Measurements on unstrained Ba2YNbO6 (Fm-3m) find a band gap of 3.8 eV (powder, diffuse reflectance). Within GW (G0W0 from PBEsol), BYNO (Ba$_2$YNbO$_6$) (space group Fm-3m, #225) (under biaxial strain of +2.4% in the (001) plane) is found to have a calculated E$_g$ of 4.34 eV.